| Compound | Space group | System | expt. | Functional | Calculated minimum direct energy gap [eV] |
|---|---|---|---|---|---|
| wurtzite ZnTe | P63mc | +1.5% uniaxial strain along [11-20], other dimensions held | ZnTe (P63mc): band gap 2.3 eV (nanostructure, micro-photoluminescence of single nanowires at room temperature) | TASK | 2.564 |